DFT results

ZrPbO$_{3}$ [P4mm, no. 99] by GGA-PBEsol -> mean atomic volume 14.4 Å³ per atom; vs experiment: ZrPbO3 (Pbam): volume 14.27 Å³/atom (100 K, diffraction)
rutile TiO$_{2}$ [P4$_{2}$/mnm, no. 136] by DFT-LDA -> mean atomic volume 10.1 Å³ per atom; vs experiment: volume 10.39 Å³/atom (diffraction)
CrB [Pnma, no. 62] by GGA-PBEsol -> mean atomic volume 8.2 Å³ per atom; vs experiment: CrB (Cmcm): volume 8.55 Å³/atom (diffraction)
AlInO$_{3}$ [R3c, no. 161], +1% biaxial strain parallel to (10$\bar{1}$0) by DFT-LDA -> mean atomic volume 10.1 Å³ per atom
HgAl2S4 [P-42m] by GGA-PBE -> mean atomic volume 23.2 Å³ per atom; vs experiment: HgAl2S4 (I-4): volume 22.07 Å³/atom (diffraction)
tetragonal Zr₂AlBiTe₂ [P-4m2, #115] by GGA-PBEsol -> mean atomic volume 23.1 Å³ per atom
chalcopyrite InCuSe$_{2}$, -0.75% biaxial strain parallel to (001) by SevenNet-0 (machine-learned potential) -> mean atomic volume 25.3 Å³ per atom; vs experiment: unstrained InCuSe2 (I-42d): volume 24.26 Å³/atom (diffraction)
MoNb [Pm$\bar{3}$m, no. 221] by GGA-PBEsol -> mean atomic volume 16.4 Å³ per atom
ordered Si$_{0.5}$Ge$_{0.5}$ [Cm, no. 8] by PET-OMat-S (machine-learned potential) -> mean atomic volume 21.9 Å³ per atom
NiCo$_{2}$FeB$_{2}$ [Cm, no. 8], +1% biaxial strain parallel to (010) by PET-OMat-S (machine-learned potential) -> mean atomic volume 8.9 Å³ per atom
ordered RuGe$_{0.25}$Si$_{0.75}$ [R3, no. 146], uniaxially strained by +1.5% along [0001] by GGA-PBE -> mean atomic volume 13.7 Å³ per atom
PbGeC$_{2}$ [P$\bar{4}$m2, no. 115], uniaxially strained by +1% along [110] by GGA-PBE -> mean atomic volume 15.6 Å³ per atom
CdCl2-type CoCl$_{2}$ by DFT-LDA -> mean atomic volume 18.3 Å³ per atom; vs experiment: volume 21.09 Å³/atom (diffraction)
V$_{2}$Ag$_{2}$BaO$_{7}$ [I4/mmm, no. 139] by PBE+U -> mean atomic volume 13.1 Å³ per atom
AlZr$_{4}$SiC$_{2}$ [Pm, no. 6], at p = 20 GPa by PET-OMAD-S (machine-learned potential) -> mean atomic volume 14.2 Å³ per atom
SnTiSr$_{2}$O$_{6}$ [P4/mmm, no. 123], uniaxially strained by +0.5% along [100] by GGA-PBEsol -> mean atomic volume 12.7 Å³ per atom
BiRu2AsO6 [R3] by rev-vdW-DF2 -> mean atomic volume 12.1 Å³ per atom
AlIn$_{2}$SbAs$_{2}$ [P3m1, no. 156], +0.8% biaxial strain parallel to (0001) by GGA-PBEsol -> mean atomic volume 28.7 Å³ per atom
ordered InTe$_{0.5}$Se$_{0.25}$S$_{0.25}$ [Fmm2, no. 42] by GGA-PBEsol -> mean atomic volume 28.1 Å³ per atom
FeMg$_{3}$Te$_{4}$ [P$\bar{4}$m2, no. 115], +1.2% biaxial strain parallel to (110) by DFT-LDA -> mean atomic volume 30.4 Å³ per atom
ordered In$_{0.5}$Ga$_{0.5}$P [Cm, no. 8] by DFT-LDA -> mean atomic volume 22.2 Å³ per atom
CaCu5-type Co$_{5}$La by GGA-PBEsol -> mean atomic volume 13.9 Å³ per atom; vs experiment: volume 14.96 Å³/atom (diffraction)
FeAs$_{2}$ [Pnnm, no. 58] by r²SCAN -> mean atomic volume 15.0 Å³ per atom; vs experiment: volume 15.24 Å³/atom (diffraction)
MoSiC2 [P3m1], -0.75% biaxial strain in the (0001) plane by r²SCAN -> mean atomic volume 11.4 Å³ per atom